DFT results

PBEsol+SOC predicts that monoclinic Mg3BeSeTeS2 in Cm (+1.6% strain along the [010] axis, no transverse cell relaxation) has a calculated bandgap energy of 2.25 eV. PBEsol0 predicts that orthorhombic GeSi<sub>3</sub>O<sub>8</sub> in Cmmm, orthorhombic has a calculated bandgap energy of 6.88 eV. optB88-vdW gives TiTaGe in Pmmn a calculated bandgap energy of 0.00 eV. optB88-vdW predicts that chalcopyrite silver gallium disulfide (-3% biaxial strain in the (110) plane) has a calculated bandgap energy of 1.12 eV. In experiments on unstrained AgGaS2 (I-42d), the band gap is 2.73 eV (direct). HSE12 predicts that Pd3Cd in R-3m has a calculated bandgap energy of 0.00 eV. PBEsol gives triclinic CsTlCu<sub>2</sub>Br<sub>3</sub>Cl in P1, triclinic (+1.2% biaxial strain in the (001) plane) a calculated bandgap energy of 2.54 eV. OFR2 predicts that tetragonal HfNb<sub>2</sub>N in P4/nmm, tetragonal (+3% biaxial strain in the (001) plane, other dimensions held) has a calculated bandgap energy of 0.00 eV. r2SCAN+rVV10 gives orthorhombic Hf<sub>3</sub>GeO<sub>8</sub> in Immm, orthorhombic a calculated bandgap energy of 2.85 eV. HISS predicts that rhombohedral hafnium(IV) selenide in R-3m, rhombohedral has a calculated bandgap energy of 1.35 eV. As measured, HfSe2 (P-3m1) has a band gap of 1.1 eV. r2SCAN gives triclinic CdSnGePAs in P1, triclinic a calculated bandgap energy of 0.00 eV. WC gives Ca2Y4SO7 in R3m a calculated bandgap energy of 3.39 eV. AM05 predicts that trigonal RbSrSbCl<sub>6</sub> in P312, trigonal has a calculated bandgap energy of 3.63 eV. r2SCAN+SOC gives SrRhSn in P4/nmm a calculated bandgap energy of 0.00 eV. mBJ gives monoclinic aluminum orthoniobate in P2/c, monoclinic a calculated bandgap energy of 4.03 eV. PBEsol predicts that TaNb3 in P4/nmm (on the lattice of TaW3) has a calculated bandgap energy of 0.00 eV. HISS predicts that tetragonal Sr<sub>4</sub>Au<sub>2</sub>N in I4/mmm, tetragonal has a calculated bandgap energy of 0.00 eV. HSE06 predicts that NbTa5C6 in P-3m1 has a calculated bandgap energy of 0.00 eV. PBEsol predicts that Mg3HfZr5N3 in Cm has a calculated bandgap energy of 0.00 eV. HSE06 predicts that trigonal Ba<sub>2</sub>ZnAu in P3m1, trigonal has a calculated bandgap energy of 0.00 eV. DD-RSH-CAM predicts that tetragonal LuAg<sub>2</sub>GaS<sub>4</sub> in I-4, tetragonal has a calculated bandgap energy of 3.36 eV. r2SCAN predicts that tetragonal SrAl<sub>2</sub>Te<sub>4</sub> in I422, tetragonal (-1.5% biaxial strain in the (001) plane) has a calculated bandgap energy of 1.90 eV. HSE06 predicts that monoclinic CdSnGeO<sub>5</sub> in C2/c, monoclinic has a calculated bandgap energy of 3.50 eV. AM05 gives spinel CdRh<sub>2</sub>O<sub>4</sub> (on the lattice of ZnRh2O4) a calculated bandgap energy of 0.93 eV. OFR2 predicts that MgPt2Zn3 in Cmmm has a calculated bandgap energy of 0.00 eV. HSE06 predicts that monoclinic BaPO<sub>3</sub> in C2/m, monoclinic has a calculated bandgap energy of 2.29 eV. HSE06 predicts that cubic BAs in F-43m (-1% uniaxial strain along [001]) has a calculated bandgap energy of 1.66 eV. Experimentally, unstrained BAs (F-43m) has a band gap of 1.8 eV (approximate value). DSH predicts that MgAg2SnS4 in P-42m (-2% biaxial strain in the (001) plane) has a calculated bandgap energy of 2.27 eV. TPSSh gives the beryllium silver titanium sulfide BeAg2TiS4 in I-42m a calculated bandgap energy of 1.68 eV. HSE06 predicts that Ir2O3 in R-3c has a calculated bandgap energy of 2.62 eV. HSE12s+SOC predicts that Ba2CoAgC in P4/mmm (at 1.5 GPa) has a calculated bandgap energy of 0.00 eV. SCAN0 gives tetragonal NaCuHgSnSe<sub>4</sub> in I-4, tetragonal (+2.4% biaxial strain in the (110) plane, other dimensions held) a calculated bandgap energy of 1.35 eV. HSE06 gives cubic Tl<sub>4</sub>As<sub>3</sub>Bi in P-43m, cubic a calculated bandgap energy of 0.00 eV.